DFT results

Q: What does GGA-PBEsol give for barium iron tantalate (P4/mmm) (at 9 GPa)?
A: The magnetic moment per atom is 0.34 Bohr magnetons per atom.

Q: What does GGA-PBEsol give for an atomically thin sheet of lead monosulfide (on the lattice of SnS) (remark: doubtful)?
A: The ionisation energy is 4.19 eV.

Q: What does GGA-PBE give for KSrCO3F (P-6m2) (+3% biaxial strain in the (11-20) plane, other dimensions held)?
A: The strain energy Es is 7.652 meV/atom and the average in-plane stress (tensile positive) is 2.580 GPa.

Task: estimate the GGA-PBE result for rock-salt AgCl (Fm-3m) (on the lattice of NaCl) (remark: without LO-TO splitting).
Answer: highest optical phonon frequency at Γ 72 cm⁻¹
As measured, unstrained AgCl (Fm-3m) has a highest zone-centre phonon of 105 cm⁻¹ (290 K, far-infrared reflection).

Task: estimate the GGA-PBE result for TiMo2Si2C5 (R3m) (+1.5% uniaxial strain along [1-100]).
Answer: DOS within ~0.2 eV of EF 0.425 states/eV per atom, strain energy Es 1.937 meV/atom and uniaxial stress (tension positive) 3.628 GPa

Q: What does RPBE give for an atomically thin sheet of AgBiCl4?
A: The conduction band minimum below the vacuum level is 4.73 eV.

Q: What does GGA-PBEsol give for GdRu3 (Pm-3m)?
A: The magnetic moment per atom is 1.51 Bohr magnetons per atom.

Q: What does r²SCAN give for NbW2PdSi5 (Cm)?
A: The volume is 14.3 Å³/atom.

Task: estimate the GGA-PBE result for LiI (P63mc) (+1.2% biaxial strain in the (0001) plane).
Answer: volume 33.9 Å³/atom
Experiment gives unstrained LiI (Fm-3m) a volume of 27.00 Å³/atom (diffraction).

Task: estimate the DFT-LDA result for SnWTe4 (P-6m2) (-3% biaxial strain in the (0001) plane).
Answer: calculated band-gap energy 0.00 eV

Q: What does r²SCAN give for Zr3CN2 (C2/m)?
A: The DOS within ~0.4 eV of EF is 0.285 states/eV per atom.

Task: estimate the HSE06@PBE result for GaAsP2Se6 (P21).
Answer: calculated band-gap energy 1.15 eV

Q: What does r²SCAN give for TaW3GeSi7 (Cm) (+4.5% uniaxial strain along [010], other dimensions held)?
A: The strain energy Es is 29.03 meV/atom and the uniaxial stress (tension positive) is 14.63 GPa.

Task: estimate the PET-OMat-S (machine-learned potential) result for TiTaSi4 (F222) (-1% biaxial strain in the (010) plane).
Answer: volume 14.2 Å³/atom

Q: What does PBE+D3(BJ) give for lithium calcium orthosilicate (P-3m1)?
A: The calculated band-gap energy is 0.00 eV.

Task: estimate the r²SCAN result for MgSn2ZnO4 (P3m1) (remark: doubtful: so small a gap may close between the k-points).
Answer: calculated band-gap energy 0.04 eV

Task: estimate the rev-vdW-DF2 result for MoSSe (P63mc).
Answer: volume 19.5 Å³/atom

Task: estimate the SevenNet-0 (machine-learned potential) result for cubic cesium thallium trichloride (Fm-3m) (-1.5% uniaxial strain along [111]).
Answer: volume 36.1 Å³/atom

Q: What does DFT-LDA give for MoCo2Al (Fm-3m)?
A: The formation enthalpy is -0.21 eV atom⁻¹.

Task: estimate the GGA-PBEsol result for Ru2RhNiAl4 (R-3m) (-3% uniaxial strain along [0001]).
Answer: calculated band-gap energy 0.00 eV

Q: What does DFT-LDA give for MoTiSe3Te (P21/m) (+0.5% uniaxial strain along [100])?
A: The volume is 21.0 Å³/atom.

Q: What does WC give for vacancy-ordered double perovskite dicesium tin hexaiodide (-1% uniaxial strain along [111])?
A: The volume is 40.6 Å³/atom.
As measured, unstrained Cs2SnI6 (Fm-3m) has a volume of 43.67 Å³/atom (293 K, diffraction).

Task: estimate the vdW-DF-C09 result for Fe9PtPd2 (P4/mmm) (+1% biaxial strain in the (001) plane).
Answer: calculated band-gap energy 0.00 eV

Q: What does PBE+U give for Cs2KNiF6 (Fm-3m)?
A: The unit cell dimension a is 9.112 angstrom.
When it is measured, a = 8.93 Å (powder).

Q: What does GGA-PBE give for RbCuScN2 (P-4m2) (+1% uniaxial strain along [100])?
A: The DOS within ~0.2 eV of EF is 0.522 states/eV per atom, the spin polarization P close to the Fermi level is 20.79 %, the largest local spin magnetic moment μ_spin is 0.214 μB, the strain energy Es is 0.088 meV/atom and the uniaxial stress (tension positive) is 0.331 GPa.

Task: estimate the DFT-LDA result for Sr2PbSnO6 (I4/m) (remark: without LO-TO splitting).
Answer: highest optical phonon frequency at Γ 699 cm⁻¹

Task: estimate the GGA-PBE result for K3NaCr2O8 (P-3m1).
Answer: volume 16.7 Å³/atom
As measured, K3NaCr2O8 (P-3m1) has a volume of 15.97 Å³/atom (diffraction).

Q: What does GGA-PBEsol give for Sb2Al3P4As (R3m)?
A: The volume is 24.6 Å³/atom.

Task: estimate the GGA-PBEsol result for potassium metaantimonate (R-3) (remark: doubtful).
Answer: harmonic average of the effective mass of holes over crystal directions 3.751 mₑ

Task: estimate the PBE+D3(BJ) result for VSnSe4 (P-3m1) (+1% uniaxial strain along [11-20]).
Answer: volume 22.5 Å³/atom

Task: estimate the SevenNet-0 (machine-learned potential) result for CsLiSO (P3m1).
Answer: lowest zone-centre optic mode frequency (negative when imaginary) -79.93 cm⁻¹

Task: estimate the PBE+D3(BJ) result for GaAl2PAs2 (I-4m2) (+3% biaxial strain in the (001) plane).
Answer: volume 22.6 Å³/atom